First-principles data

Crystal & Space group & System & Functional & Remark & Highest optical phonon frequency at Γ [cm^-1] & experiment \\
\hline
Ge3Si & P3m1 & +0.75% equibiaxial strain in (0001) & GFN1-xTB (tight binding) & without LO-TO splitting & 315 & - \\
wurtzite AlP & P63mc & -2.4% biaxial strain in the (11-20) plane & MACE-MPA-0+D3(BJ) (machine-learned potential) & without LO-TO splitting & 435 & - \\
hcp Al & P63/mmc & - & EAM (force field) & without LO-TO splitting & 275 & - \\
NbMoCN & P3m1 & - & PET-MAD-S 1.6 (machine-learned potential) & without LO-TO splitting & 628 & - \\
ScSbO4 & P-4m2 & - & MACE-MPA-0 (machine-learned potential) & without LO-TO splitting & 634 & - \\
Al5NP4 & R3m & - & GFN1-xTB (tight binding) & without LO-TO splitting & 516 & - \\
LiPt6Pd & P4/mmm & - & PET-OMat-S (machine-learned potential) & without LO-TO splitting & 373 & - \\
Al4PAs3 & Amm2 & - & SevenNet-l3i5 (machine-learned potential) & without LO-TO splitting & 390 & - \\
HfTaSe4 & - & two-dimensional (2D) nanosheet, in-plane strain: -3%, biaxial & PET-OMat-S (machine-learned potential) & without LO-TO splitting & 253 & - \\
Zr5TaC4 & P3m1 & - & PET-OMat-S (machine-learned potential) & without LO-TO splitting & 587 & - \\
Mn3Co3Ga2 & R-3m & - & MACE-MPA-0 (machine-learned potential) & without LO-TO splitting & 221 & - \\
Ge2SSe & - & two-dimensional (2D) nanosheet & PET-OMat-S (machine-learned potential) & doubtful: it relaxed to a cell whose proportions differ from the given one's by over 8%; without LO-TO splitting & 301 & - \\
CaMg2Bi2 & P-3m1 & -0.5% equibiaxial strain in (0001) & r2SCAN meta-GGA & without LO-TO splitting & 241 & - \\
cubic ZrC & - & - & MACE-MPA-0 (machine-learned potential) & without LO-TO splitting & 359 & zone-centre TO phonon = 13 THz (zone-centre optical mode, TO and LO not distinguished) \\
GaAl2PAs2 & I-4m2 & +1% biaxial strain in the (001) plane & DFT (PBE) & without LO-TO splitting & 398 & - \\
zinc-blende CdS & F-43m & - & PBE+D3(BJ) & without LO-TO splitting & 233 & CdS (F-43m): highest zone-centre phonon = 246 cm⁻¹ (film, 4.1 nm, 100 K, in situ resonant Raman) \\
Sr4RhSbO8 & C2/m & - & MACE-MPA-0 (machine-learned potential) & without LO-TO splitting & 669 & - \\
InF3 & Pm-3m & - & DFT-LDA & doubtful; without LO-TO splitting & 573 & - \\
LiRuCd2 & Fm-3m & fixed LiRuIn2 cell & DFT (PBE) & without LO-TO splitting & 311 & - \\
Cu4OS & P-43m & - & DFT (PBEsol) & without LO-TO splitting & 603 & - \\
LiW6Se8 & R-3 & - & PET-OMAD-S (machine-learned potential) & without LO-TO splitting & 394 & - \\
CaTiO3 & P4mm & fixed SrTiO3 cell & r2SCAN+D3(BJ)-ATM & without LO-TO splitting & 636 & - \\
Ti2CdSi & Pmmm & - & DFT (PBEsol) & without LO-TO splitting & 314 & - \\
WMo & Cmme & - & DFT (PBE) & without LO-TO splitting & 247 & - \\
Cu2ClF & P4/mmm & - & SevenNet-l3i5 (machine-learned potential) & doubtful: it relaxed to a cell whose proportions differ from the given one's by over 8%; without LO-TO splitting & 364 & - \\
CdHgSTe & P3m1 & - & DFT (PBE) & without LO-TO splitting & 240 & - \\
SnSiO4 & Cmmm & -1% equibiaxial strain in (001) & DFT (PBEsol) & without LO-TO splitting & 847 & - \\
Ca4ScNbSe8 & C2/m & - & PET-MAD-S 1.6 (machine-learned potential) & without LO-TO splitting & 306 & - \\
Mg2Si & Fm-3m & fixed Mg2Ge cell & MS2 & without LO-TO splitting & 271 & unstrained Mg2Si (Fm-3m): highest zone-centre phonon = 266.9 cm⁻¹ (300 K, infrared-active TO mode) \\
HfGeTi2O8 & P2 & - & DFT (PBEsol) & without LO-TO splitting & 832 & - \\
HfCoB2 & I-4m2 & - & SevenNet-l3i5 (machine-learned potential) & doubtful: it relaxed to a cell whose proportions differ from the given one's by over 8%; without LO-TO splitting & 874 & - \\
Ge2Si & P-3m1 & - & GFN1-xTB (tight binding) & without LO-TO splitting & 328 & - \\